DFT results

Li2VNbO6 [R-3, No. 148]; PET-OMAD-S (machine-learned potential); average volume per atom: 9.8 Å3/atom
Ge7C [C2/m, No. 12], (001) biaxial strain, ε = +2.25%; GFN1-xTB (tight binding); average volume per atom: 21.8 Å3/atom
ordered Mg0.5Zn0.5O [P3m1, No. 156]; vdW-DF-C09; average volume per atom: 12.0 Å3/atom
ordered In0.5Sc0.5N [I-42d, No. 122]; PET-MAD-S 1.6 (machine-learned potential); average volume per atom: 15.1 Å3/atom
LuGa2AlO6 [R3]; DFT-PBE; average volume per atom: 10.5 Å3/atom
Pd3HgCd3Sn [Pm, No. 6], (100) biaxial strain, ε = -2%; DFT-PBE; average volume per atom: 18.9 Å3/atom
nevskite (BiSe) [P-3m1], +1.5% biaxial strain in the (0001) plane; GFN1-xTB (tight binding); average volume per atom: 26.9 Å3/atom [experiment: unstrained BiSe (Fm-3m): volume = 26.87 Å³/atom (diffraction)]
Si2N2O [Cmc21], +1% biaxial strain in the (100) plane; CHGNet 0.3.0 (machine-learned potential); average volume per atom: 12.4 Å3/atom [experiment: unstrained Si2N2O (Cmc21): volume = 11.81 Å³/atom (diffraction)]
InGa3AlSbAs4 [Cm, No. 8]; DFT-r2SCAN; average volume per atom: 25.1 Å3/atom
ordered Si2.5Ge0.5C2 [I-4m2, No. 119], +1.5% [001] uniaxial strain; DFT-r2SCAN; average volume per atom: 12.0 Å3/atom
PtS2 [P-3m1, No. 164], (0001) biaxial strain, ε = +2%; PBE+D3(BJ); average volume per atom: 17.4 Å3/atom [experiment: unstrained PtS2 (P-3m1): volume = 18.26 Å³/atom (diffraction)]
Co4GeTi [P-6m2, No. 187]; DFT-PBE; average volume per atom: 11.8 Å3/atom
NbWS4 [Cm, No. 8]; GFN1-xTB (tight binding); average volume per atom: 16.3 Å3/atom
SrPb2Si2 [P-3m1, No. 164]; MACE-MPA-0 (machine-learned potential); average volume per atom: 28.7 Å3/atom
HgZn3S2Te2 [P3m1, No. 156], (0001) biaxial strain, ε = -2%; DFT-PBEsol; average volume per atom: 24.4 Å3/atom
vacancy-ordered double perovskite Rb2SnBr6; DFT-PBE; average volume per atom: 37.3 Å3/atom
rhombohedral LaGaO3 [R-3c, No. 167], (0001) biaxial strain, ε = -0.75%; DFT-PBEsol; average volume per atom: 11.6 Å3/atom [experiment: unstrained LaGaO3 (R-3c): volume = 11.91 Å³/atom (diffraction)]
In4GaAlP6 [P3m1, No. 156]; DFT-PBEsol; average volume per atom: 23.6 Å3/atom
W2PtNi [C2/m, No. 12]; DFT-PBE; average volume per atom: 14.8 Å3/atom
IrSn2 [Fm-3m, No. 225]; revPBE; average volume per atom: 22.5 Å3/atom [experiment: volume = 21.22 Å³/atom (diffraction)]
fluorite-type CoSi2 [Fm-3m, No. 225], (001) biaxial strain, ε = +1.6%; DFT-PBEsol; average volume per atom: 12.7 Å3/atom [experiment: unstrained CoSi2 (Fm-3m): volume = 12.87 Å³/atom (diffraction)]
TiPI [P3m1, No. 156], external pressure of 1 GPa; DFT (LDA); average volume per atom: 21.7 Å3/atom
SiC [R-3m, No. 166]; MEAM (force field); average volume per atom: 9.8 Å3/atom [experiment: SiC (24-layer polytype, R3m): volume = 10.37 Å³/atom (diffraction)]
Ti2PtPdSi4 [Pm], -1.2% biaxial strain in the (100) plane; rVV10; average volume per atom: 16.1 Å3/atom